Computed values

## α-V2O5 in Pmmn, +0.75% shear strain between [010] and [001]
hybrid DFT (HSE06) results
remark: doubtful: it relaxed to a cell whose proportions differ from the given one's by over 8%
theoretical E_gap: 3.65 eV
expt.: unstrained V2O5 (orthorhombic layered (Pmmn)): optical gap 2.24 eV (optical transmission)

## hexagonal Co₄PtCu in P6̄
DFT-PBEsol results
theoretical E_gap: 0.00 eV

## hexagonal Mn₆NiBi₂ in P6̄2m
DFT-PBEsol results
remark: doubtful
magnetic moment per atom: 0.02 μ_B/atom

## tetragonal ScAu₂Ga₇ in I4/mmm
DFT-PBEsol results
heat of formation: -0.33 eV/atom

## CaIn2Te4 in I422, -1.5% biaxial strain in the (001) plane
HSEsol results
theoretical E_gap: 1.35 eV

## orthorhombic ordered In₀.₇₅Ga₀.₂₅As₀.₅Sb₀.₅ in Pmm2, ε_[010] = +1%, uniaxial
PET-OMat-S (machine-learned potential) results
average volume per atom: 31.6 A^3/atom

## Sc4AuCu2Ga in R-3m
DFT (r2SCAN) results
density of states N(E) averaged over approximately EF ± 0.2 eV: 0.656 states/eV per atom
G_VRH: 44.48 GPa
Hill-averaged Young's modulus: 116.0 GPa
C11: 169.0 GPa
C12: 68.98 GPa
C13: 58.02 GPa

## cubic Rb₃TaS₄ in I4̄3m
SCAN results
hole effective mass (harmonic mean over directions): 1.611 m₀

## monoclinic Y₄CoNi₃Ga₈ in Cm
DFT (r2SCAN) results
density: 6.945 g cm⁻³
lattice parameter along the a axis: 8.079 Å
lattice parameter b: 13.32 Å
unit-cell parameter c: 5.493 Å
conventional unit cell angle β: 111.7 degrees
average distance from the Y site to the atoms in its nearest-neighbour shell: 3.159 Å

## hexagonal germanium carbide in P6₃/mmc, ε_[0001] = -2.4%, uniaxial
GFN1-xTB (tight binding) results
remark: doubtful: it relaxed to a cell whose proportions differ from the given one's by over 8%
average volume per atom: 18.7 A^3/atom

## tetragonal Fe₅Ge in P4/mmm
DFT-PBEsol results
remark: doubtful: it relaxed to a cell whose proportions differ from the given one's by over 8%
density of states N(E) averaged over approximately EF ± 0.2 eV: 0.980 states/eV per atom
spin polarization around the Fermi energy: 19.48 %
G_VRH: 87.54 GPa
Hill-averaged Young's modulus: 228.1 GPa
C11: 242.9 GPa
C12: 140.6 GPa

## monoclinic Ag₄SiCSe₆ in Pm
DFT (r2SCAN) results
strong optical absorption onset E_onset at 10 μm⁻¹: 1.589 eV
reflectance at 589 nm: 28.54 %
n(589 nm): 3.107
optical constant k at λ = 589 nm: 0.723
n(193 nm): 1.778
optical constant k at λ = 193 nm: 1.472

## tetragonal CaAgGa₃ in I4̄m2
r2SCAN+SOC results
average volume per atom: 19.9 A^3/atom

## tetragonal VCr₂Mn₃ in P4/mmm, +3.38% [001]/[110] shear strain
SOGGA results
density of states N(E) averaged over approximately EF ± 0.2 eV: 1.349 states/eV per atom

## orthorhombic UIrSn₂ in Immm
DFT (LDA) results
magnetic moment per atom: 0.55 μ_B/atom

## Na2H11PO8 in Pmn21, +3% uniaxial strain along [100], other dimensions held
PBEsol+D3(BJ) results
theoretical E_gap: 5.34 eV